DFT results

When La2Pd5PtSi (Cm) is calculated with r²SCAN, the cell parameter a is 10.04 Å, the b-axis length is 5.818 Å, the c is 6.649 Å, the volumetric mass density is 10.18 g/cm3, the average distance from each atom to its closest neighbor is 2.547 Å and the cell angle beta (conventional cell) is 119.8 °.
When the S_O defect (next to 1 Lu and 2 Ta) in lutetium tantalate (C2/m) (1/24 substitution) is calculated with HSE, the cell parameter a is 13.67 Å, the b-axis length is 3.938 Å, the c is 7.059 Å, the mean distance between the dopant and its 3 nearest neighbours is 2.475 Å and the change in average atomic volume is 2.502 %.
We ran r²SCAN on BeRuSi (Fmm2) and found that its cell parameter a is 4.187 Å, its b-axis length is 4.188 Å, its c is 7.622 Å, its volumetric mass density is 6.867 g/cm3, its average distance from each atom to its closest neighbor is 2.439 Å and its Ru–neighbour distance averaged over the 10 closest atoms is 2.468 Å.
When Ta substituting for Y (12-fold site) in Y4RuIr (C2/c) (1 in 16) is calculated with r²SCAN, the cell parameter a is 8.983 Å, the b-axis length is 13.00 Å, the c is 6.234 Å, the mean distance between the dopant and its 12 nearest neighbours is 3.170 Å and the change in average atomic volume is -1.664 %.
When In substituting for Zn in BeZnI4 (I222) (1 in 8) is calculated with HSE06+D3, the cell parameter a is 6.292 Å, the b-axis length is 6.528 Å, the c is 11.62 Å, the mean distance between the dopant and its 4 nearest neighbours is 2.938 Å and the change in average atomic volume is 1.371 %.
When the Cr_Sn defect in Ag₂CdSSe₃Sn (Cm) (1/4 substitution) is calculated with r²SCAN, the cell parameter a is 8.300 Å, the b-axis length is 8.406 Å, the c is 7.340 Å, the mean distance between the dopant and its 4 nearest neighbours is 2.321 Å and the change in average atomic volume is -2.176 %.
We ran r²SCAN on BaPtSrZn (R3m) and found that its cell parameter a is 4.473 Å, its c is 24.50 Å, its volumetric mass density is 5.697 g/cm3, its average distance from each atom to its closest neighbor is 2.937 Å and its minimum distance between any two atoms is 2.582 Å.
As measured, ClLuO4W (P-1) has a = 5.929, c = 6.844 Å (single crystal, single-crystal X-ray diffraction, on the paper's own axes). When ClLuO₄W (P-1) is calculated with GGA-PBEsol, the cell parameter a is 6.027 Å, the b-axis length is 6.699 Å and the c is 6.731 Å.
When the Pb_Al defect in Al₂Y₃Zn₉ (C2/m) (1/4 substitution) is calculated with r²SCAN, the cell parameter a is 13.32 Å, the b-axis length is 9.554 Å, the c is 4.225 Å, the mean distance between the dopant and its 8 nearest neighbours is 2.879 Å and the change in average atomic volume is 2.800 %.
When the Sn_In defect (next to 3 Ag, 12 Cu and 1 In) in AgCu₈In₃ (P3m1) (1/9 substitution) is calculated with r²SCAN, the cell parameter a is 5.013 Å, the c is 7.900 Å, the mean distance between the dopant and its 16 nearest neighbours is 2.942 Å and the change in average atomic volume is 0.182 %.
We ran GGA-PBEsol on a (110) film of Cs2CrF6 (about 13 Å thick) and found that its cell parameter a is 6.294 Å, its b-axis length is 8.902 Å, its average distance from each atom to its closest neighbor is 2.103 Å and its distance between the outermost atomic planes is 11.77 Å.
When the Rh_Si defect in chalcopyrite cadmium silicon arsenide (I-42d) (1/8 substitution) is calculated with r²SCAN, the cell parameter a is 5.925 Å, the c is 10.95 Å, the mean distance between the dopant and its 4 nearest neighbours is 2.365 Å and the change in average atomic volume is 0.223 %.